When trigonal ordered Sn0.2Si0.8C [No. 156] ((0001) plane strained biaxially by +1.5%) is calculated with vdW-DF-C09, the calculated minimum direct band gap is 2.437 eV. When monoclinic AlMo2N6W3 [No. 8] is calculated with DFT-PBE, the lattice parameter a is 12.31 Å, the lattice parameter b is 2.853 Å, the c is 7.499 Å, the density is 11.81 g/cm3, the average nearest-neighbour interatomic distance is 2.100 Å and the lattice parameter β (conventional cell) is 114.2 °. When orthorhombic Al3Y2Zr3 [No. 38] is calculated with LAK, the calculated energy gap is 0.0 eV. We ran revPBE on Ta3S4 [P63/m] (remark: doubtful: it includes the strain energy of another functional's geometry) and found that its formation enthalpy is -0.9 eV per atom. When stishovite (SiO2) [P42/mnm] is calculated with HSEsol, the calculated minimum direct band gap is 7.456 eV. As measured, it has an optical gap of 8.75 eV (single crystal, 290 K, optical absorption threshold). We ran hybrid DFT (HSE06) on a sheet of Sc2BiSbSe4Te2 (+1% biaxial strain in its plane) (remark: doubtful) and found that its ionization potential (IP) is 4.9 eV. We ran DFT-PBEsol on trigonal Al4BN6Y [No. 156] and found that its calculated minimum direct band gap is 2.059 eV. We ran DFT-PBE on cubic gold (Au) [No. 225] and found that its bulk modulus is 139 GPa. When it is measured, the bulk modulus is 166 GPa (fcc). We ran DFT (r2SCAN) on trigonal CrCu6F18Ti2 [No. 164] and found that its maximum site-projected spin moment is 2.900 μB. When GaAl3 [C2/m] (+3% biaxial strain in the (001) plane) is calculated with revPBE, the electronic density of states near the Fermi level (within about 0.2 eV) is 0.396 states/eV per atom, the E(ε) − E(0) is 9.591 meV per atom and the ⟨σ∥⟩ (tension positive) is 3.012 GPa. We ran SCAN on orthorhombic ordered TaSi1.5Ge0.5 [No. 38] and found that its calculated energy gap is 0.0 eV. In the lab, TaSi1.5Ge0.5 (alloy) shows a band gap of 0 eV (metallic, no gap). We ran optB88-vdW on trigonal PtSeTe [No. 156] and found that its volume per atom is 24 Å3/atom. When cubic titanium dihydride (TiH2) [No. 225] (in the unit cell of ZrH2) is calculated with PET-OMat-S (machine-learned potential), the longitudinal wave velocity of the polycrystalline aggregate is 4.923 km s⁻¹, the polycrystalline shear wave velocity is 2.517 km s⁻¹ and the Debye temperature from elastic constants is 399.8 K. When orthorhombic AsB4P2Sb [No. 25] (uniaxial [001] strain of +2%) is calculated with DFT (r2SCAN), the E(ε) − E(0) is 4.452 meV per atom and the uniaxial stress (tension positive) is 5.367 GPa. When Al3B5N8 [Pmm2] is calculated with HSE06@PBE, the calculated minimum direct band gap is 4.104 eV. We ran DFT (LDA) on rhombohedral yttrium orthoaluminate (YAlO3) [No. 155] ((0001) plane strained biaxially by +2%) and found that its calculated energy gap is 3.7 eV. We ran DFT (r2SCAN) on trigonal Au2MgSnY2 [No. 156] and found that its formation enthalpy is -0.8 eV per atom. When hexagonal Na2O4SnSr [No. 187] is calculated with MACE-MPA-0 (machine-learned potential), the formation enthalpy is -1.9 eV per atom. We ran TPSS on rhombohedral La4O12Si3 [No. 148] (remark: doubtful) and found that its hole effective mass (harmonic mean over directions) is 2.430 m_0. We ran DFT (r2SCAN) on monoclinic C4MoNVW3 [No. 8] and found that its electronic density of states near the Fermi level (within about 0.2 eV) is 0.150 states/eV per atom. We ran DFT-PBE on rhombohedral AsLi2O6Ta [No. 146] and found that its lowest Γ-point phonon frequency excluding acoustic modes (imaginary reported as negative) is 178.3 cm^-1. We ran MACE-MPA-0 (machine-learned potential) on orthorhombic C5Ta3VW [No. 44] (remark: without LO-TO splitting) and found that its top zone-centre optical mode is 657 cm^-1. When rhombohedral InN4Sc2Y [No. 160] ((0001) plane strained biaxially by -0.75%) is calculated with DFT (r2SCAN), the effective mass of electrons is 0.43 m_0. When cubic MnPt3 [No. 221] (in the unit cell of MnNi3) is calculated with DFT-PBEsol (remark: doubtful), the mean magnitude of the group velocity on the Fermi surface is 4.262 10⁵ m/s. We ran revPBE on niccolite (nickel arsenide) and found that its volume per atom is 15 Å3/atom. As measured, it has a volume of 14.07 Å³/atom (diffraction). We ran DFT-PBE on In3PAs2 [P3m1] (+2% uniaxial strain along [0001]) and found that its E(ε) − E(0) is 3.091 meV per atom and its uniaxial stress (tension positive) is 1.739 GPa. When orthorhombic ordered Sr0.5Ca0.5H2 [No. 31] is calculated with PET-OMat-S (machine-learned potential), the formation enthalpy is -0.6 eV per atom. When rhombohedral AlN2Y [No. 166] is calculated with DFT-PBEsol, the hole effective mass (harmonic mean over directions) is 0.442 m_0, the Hill-averaged shear modulus GH is 109.9 GPa, the isotropic Young's modulus in the Voigt–Reuss–Hill (VRH) scheme is 278.1 GPa, the second-order elastic constant C11 is 357.3 GPa and the second-order elastic constant C12 is 130.9 GPa. When trigonal Mo2N3Ta [No. 164] (1.5 GPa) is calculated with DFT-PBEsol, the electronic density of states near the Fermi level (within about 0.2 eV) is 0.553 states/eV per atom. We ran DFT-PBE on tetragonal BiH6In [No. 139] and found that its calculated energy gap is 0.0 eV. When monoclinic As4Mn4NaSc [No. 12] ((010) plane strained biaxially by -1%) is calculated with DFT-PBE, the net magnetization is 0.7 μB/atom. We ran DFT-PBEsol on orthorhombic SZO (SrZrO3) [No. 63] and found that its energy difference ΔE with respect to the Pm-3m phase is -46.17 meV per atom.